{"compound": "WMoSeS3", "space_group": "P3m1", "method": "GFN1-xTB (tight binding)", "theoretical band gap E_g [eV]": 1.29}
{"compound": "LaPt3Ga2", "space_group": "P6/mmm", "system": "Al substituting for Ga, 25% Al", "method": "optB88-vdW", "remark": "doubtful", "N(E) within ~0.4 eV of E_F [states/eV per atom]": 0.499}
{"compound": "Hf2SSe2Te", "space_group": "P3m1", "system": "substitutional iodine impurity at the sulfur site, 1 in every 4 substituted", "method": "r2SCAN+D3(BJ)", "unit-cell edge length a [angstrom]": 3.772, "length of lattice vector c [angstrom]": 12.88, "average of the 3 shortest interatomic distances from the doping site [angstrom]": 2.966, "ΔV/V (per-atom volumes) [%]": 3.118}
{"compound": "niobium pentoxide", "space_group": "Pmmn", "system": "(010) face, 19.3-Å-thick slab", "measured": "Nb2O5 (phase not stated): ionisation energy = 7.79 eV", "method": "LDA", "valence band maximum below the vacuum level [eV]": 6.03}
{"compound": "wurtzite cadmium sulfide", "space_group": "P63mc", "measured": "volume = 25.12 Å³/atom (diffraction)", "method": "MACE-MPA-0 (machine-learned potential)", "mean atomic volume [A^3/atom]": 26.3}
{"compound": "gamma-gallium selenide", "system": "isolated sheet, 1 monolayer", "measured": "GaSe (phase not stated): electron affinity = 3.35 eV", "method": "PBE0@PBE", "electron affinity [eV]": 3.04}
{"compound": "Si2GeN4", "space_group": "P21/m", "system": "(010) face, 7.4-Å-thick slab", "method": "HSE06@PBE", "valence band maximum below the vacuum level [eV]": 6.65}
{"compound": "ScInAlGaN4", "space_group": "P2/m", "method": "PBEsol", "maximum phonon frequency at Γ (simulation cell) [1/cm]": 637.1, "mixing enthalpy with respect to P2/m ScInAl2N4 and P2/m ScInGa2N4 [meV atom⁻¹]": 11.02}
{"compound": "W2Se3Te", "space_group": "Pmc21", "method": "PET-OMat-S+D3(BJ) (machine-learned potential)", "VRH shear modulus G [GPa]": 33.02, "modulus of elasticity (Hill average) [GPa]": 81.71, "ν_H": 0.237}
{"compound": "NaLi5MnCl8", "space_group": "Immm", "method": "PBE", "density [g/cm^3]": 2.242, "average distance from each atom to its closest neighbor [angstrom]": 2.579, "unit-cell edge length a [angstrom]": 7.382, "length of lattice vector b [angstrom]": 7.537, "length of lattice vector c [angstrom]": 10.55, "mean nearest-neighbour (NN) distance of sodium for a coordination number of 6 [angstrom]": 2.721}
{"compound": "Fe2CoPd", "space_group": "P4/mmm", "system": "(110) face, 3.9-Å-thick slab", "method": "PBE", "average distance from each atom to its closest neighbor [angstrom]": 2.403, "distance between the top and bottom atomic planes of the slab [angstrom]": 1.957, "minimum interatomic distance [angstrom]": 2.325}
{"compound": "BiSbSe2Te", "space_group": "R3m", "method": "rVV10", "lowest zone-center optical phonon frequency (negative if imaginary) [1/cm]": 45.53}
{"compound": "BaSrNBr", "space_group": "R3m", "system": "substitutional oxygen impurity at the nitrogen site, 1 in every 7 substituted", "method": "PW91", "remark": "doubtful: it includes the strain energy of another functional's geometry", "substitution energy E_sub [eV]": -2.66}
{"compound": "zinc-blende gallium arsenide", "space_group": "F-43m", "system": "(110) face, 16.0-Å-thick slab", "measured": "bulk GaAs (zincblende, F-43m): band gap = 1.42 eV (297 K, earlier measurement quoted from literature)", "method": "HSE06@PBE", "theoretical smallest valence-to-conduction band gap at the same k-point [eV]": 1.507}
{"compound": "Sc4GaN5", "space_group": "C2/m", "system": "(110) face, 8.9-Å-thick slab", "method": "PBE", "valence band maximum below the vacuum level [eV]": 3.47}
{"compound": "iron", "space_group": "Fm-3m", "measured": "Fe (Im-3m): Young's modulus = 211 GPa (electrolytic iron), Poisson's ratio = 0.291 (treated as isotropic solid); Fe (α, Im-3m): shear modulus = 82 GPa (293 K)", "method": "EAM (force field)", "VRH shear modulus G [GPa]": 28.67, "modulus of elasticity (Hill average) [GPa]": 78.59, "elastic modulus C11 [GPa]": 105.5, "elastic modulus C12 [GPa]": 98.75, "elastic modulus C44 [GPa]": 80.00, "ν_H": 0.370}